First-principles data

* TbY2Si6 (No. 166): GGA-PBEsol (remark: not the ground state; without LO-TO splitting) highest Γ-point phonon frequency 443 cm-1
* MgZnO2 (No. 59), under biaxial strain of +3% in the (100) plane: GGA-PBEsol (remark: without LO-TO splitting) highest Γ-point phonon frequency 511 cm-1
* ZnSnCl6 (No. 148): PET-MAD-S 1.6+D3(BJ) (machine-learned potential) (remark: without LO-TO splitting) highest Γ-point phonon frequency 313 cm-1
* Sr2YAuO6 (No. 225): MACE-MPA-0 (machine-learned potential) (remark: without LO-TO splitting) highest Γ-point phonon frequency 724 cm-1
* MgLa2TiO6 (No. 12), uniaxial strain ε = -1.2% along [001]: r²SCAN (remark: without LO-TO splitting) highest Γ-point phonon frequency 734 cm-1 [measured: unstrained MgLa2TiO6 (P21/c): highest zone-centre phonon = 722.2 cm⁻¹ (powder, Raman)]
* HfTeSe (C2/m), -1.5% biaxial strain in the (100) plane: r2SCAN+D3(BJ) (remark: without LO-TO splitting) highest Γ-point phonon frequency 213 cm-1
* RbAlIn2I6 (No. 146): HISS (remark: without LO-TO splitting) highest Γ-point phonon frequency 220 cm-1
* Sr3SSe2 (No. 164), uniaxial strain ε = +1% along [1-100]: HISS (remark: without LO-TO splitting) highest Γ-point phonon frequency 238 cm-1
* LaTeBr (No. 129): PET-OMAD-S (machine-learned potential) (remark: without LO-TO splitting) highest Γ-point phonon frequency 152 cm-1
* V3ZrS5Te3 (P3m1): r2SCAN+D3(BJ) (remark: without LO-TO splitting) highest Γ-point phonon frequency 364 cm-1
* HgPbSe2 (Pmc21): r²SCAN (remark: without LO-TO splitting) highest Γ-point phonon frequency 183 cm-1
* PtAg5 (P-62m): PET-MAD-S 1.6 (machine-learned potential) (remark: without LO-TO splitting) highest Γ-point phonon frequency 170 cm-1
* molybdenum mononitride (MoN) (No. 194), uniaxial strain ε = +0.5% along [0001]: HSE06 (remark: without LO-TO splitting) highest Γ-point phonon frequency 638 cm-1
* LiThNSe (R-3m), +6.75% shear strain between [11-20] and [1-100]: GGA-PBEsol (remark: without LO-TO splitting) highest Γ-point phonon frequency 558 cm-1
* SiGe7 (P-4m2), -3% uniaxial strain along [110], other dimensions held: HSE06 (remark: without LO-TO splitting) highest Γ-point phonon frequency 417 cm-1
* V3Mo3Sb2 (No. 155): GGA-PBEsol (remark: without LO-TO splitting) highest Γ-point phonon frequency 268 cm-1
* BaCuP (No. 194): HSEsol (remark: without LO-TO splitting) highest Γ-point phonon frequency 243 cm-1
* CsLiCu2Br4 (No. 23), uniaxial strain ε = -1% along [100]: GGA-PBEsol (remark: without LO-TO splitting) highest Γ-point phonon frequency 313 cm-1
* Ca2Mn2Ge2C (No. 12): r²SCAN (remark: doubtful: the run may have ended in a false, metastable or unconverged electronic or spin state; without LO-TO splitting) highest Γ-point phonon frequency 492 cm-1
* Co2RhNi3Mg6 (Immm), +1% biaxial strain in the (001) plane: PET-MAD-S 1.6 (machine-learned potential) (remark: without LO-TO splitting) highest Γ-point phonon frequency 335 cm-1
* Zr2GaN (No. 166), cell parameters taken from Ti2GaN: PET-OMat-S (machine-learned potential) (remark: without LO-TO splitting) highest Γ-point phonon frequency 668 cm-1
* Hf2SiO (P63/mmc), +1.5% biaxial strain in the (0001) plane, other dimensions held: HSE06 (remark: without LO-TO splitting) highest Γ-point phonon frequency 438 cm-1
* TaNbP2 (Pmm2), -0.75% biaxial strain in the (010) plane: r²SCAN (remark: without LO-TO splitting) highest Γ-point phonon frequency 407 cm-1
* TiGe (Cmcm): MACE-MPA-0 (machine-learned potential) (remark: without LO-TO splitting) highest Γ-point phonon frequency 273 cm-1
* SrNiAuCd (No. 160): HISS (remark: without LO-TO splitting) highest Γ-point phonon frequency 181 cm-1
* h-scandium(III) nitride: GGA-PBEsol (remark: without LO-TO splitting) highest Γ-point phonon frequency 503 cm-1 [measured: ScN (Fm-3m): highest zone-centre phonon = 340.7 cm⁻¹ (film, spectroscopic ellipsometry)]
* Fr2PbCl4 (No. 139): r²SCAN (remark: without LO-TO splitting) highest Γ-point phonon frequency 191 cm-1
* Hf3STe3Se2 (No. 1): r2SCAN+D3(BJ) (remark: without LO-TO splitting) highest Γ-point phonon frequency 281 cm-1
* In6AlAs6Sb (R3m), at 4 GPa: r²SCAN (remark: without LO-TO splitting) highest Γ-point phonon frequency 376 cm-1
* Zn2Cu3Ge (No. 166): PET-OMat-S (machine-learned potential) (remark: without LO-TO splitting) highest Γ-point phonon frequency 348 cm-1
* In2SnTe (No. 122): SevenNet-0 (machine-learned potential) (remark: without LO-TO splitting) highest Γ-point phonon frequency 173 cm-1
* HfPtPdCu (I-4m2): GGA-PBEsol (remark: without LO-TO splitting) highest Γ-point phonon frequency 187 cm-1